Calculated properties

Ni4EuSb2 [P4_2/mnm, tetragonal] was studied in PBEsol, where its V/N equals 16.1 Å³ per atom.
Within PBEsol, antiperovskite Ca3SnO [Pm-3m] is found to have a V/N of 21.7 Å³ per atom. When it is measured, the volume is 22.59 Å³/atom (diffraction).
MoTiN2 [R-3m, rhombohedral] was studied in optPBE-vdW, where its V/N equals 10.0 Å³ per atom.
inverse perovskite InSc3N (at 4.5 GPa) was studied in WC, where its V/N equals 16.6 Å³ per atom. Measurements on InSc3N (Pm-3m) at ambient pressure find a volume of 17.60 Å³/atom (diffraction).
Sc5SeS4 [Immm, orthorhombic] (-0.5% uniaxial strain along [100]) was studied in PBEsol, where its V/N equals 17.5 Å³ per atom.
Within r2SCAN, Ag2BaSbSi [I4mm, tetragonal] is found to have a V/N of 24.5 Å³ per atom.
Hg4P2BrCl [I-4] was studied in r2SCAN, where its V/N equals 29.9 Å³ per atom.
Within PBEsol, Pd9Fe2Mg [I4/mmm, tetragonal] is found to have a V/N of 14.3 Å³ per atom.
Within rVV10, C2H8N4O3 [P2_1/c, monoclinic] is found to have a V/N of 8.5 Å³ per atom. In the lab, it shows a volume of 8.65 Å³/atom (293 K, diffraction).
CoOs4Hf5 [P4/mmm, tetragonal] (-3% biaxial strain in the (001) plane) was studied in PBEsol, where its V/N equals 16.0 Å³ per atom.
Within PET-OMAD-S (machine-learned potential), RhVTi [P2/c, monoclinic] (-1.5% biaxial strain in the (001) plane) is found to have a V/N of 13.8 Å³ per atom.
Within r2SCAN, GaLuB2O6 [R-3, rhombohedral] is found to have a V/N of 9.9 Å³ per atom.
CrPd2 [Fmmm] was studied in r2SCAN, where its V/N equals 14.6 Å³ per atom.
Within SevenNet-0+D3(BJ) (machine-learned potential), YSrF5 [P4/mmm, tetragonal] is found to have a V/N of 13.3 Å³ per atom.
Ru6HfGe4 [P-6m2] was studied in r2SCAN, where its V/N equals 15.0 Å³ per atom.
Within HSE06, HgK2SiSSe3 [Cm, monoclinic] is found to have a V/N of 28.7 Å³ per atom.
Within r2SCAN, AuAsSe [P2_1/m, monoclinic] (at 3 GPa) is found to have a V/N of 19.9 Å³ per atom.
InAl7P8 [P-3m1, trigonal] was studied in r2SCAN, where its V/N equals 16.6 Å³ per atom.
Within MACE-MPA-0 (machine-learned potential), AlB7P6As2 [P3m1] is found to have a V/N of 13.1 Å³ per atom.
Within PET-OMAD-S (machine-learned potential), Zn3Ru2Y [P6/mmm, hexagonal] is found to have a V/N of 16.0 Å³ per atom.
Ag2Cu3Rh4 [Imm2, orthorhombic] was studied in PET-OMat-S (machine-learned potential), where its V/N equals 14.2 Å³ per atom.
Within LDA, C2H3N [P21/c] (at 1.5 GPa) is found to have a V/N of 8.0 Å³ per atom. Measurements on C2H3N (P21/c) at ambient pressure find a volume of 11.06 Å³/atom (201 K, diffraction).
Pt4Co4Ge [I4/mmm] was studied in SevenNet-0 (machine-learned potential), where its V/N equals 13.6 Å³ per atom.
In2Ge5 [R-3m] was studied in PBEsol, where its V/N equals 20.9 Å³ per atom.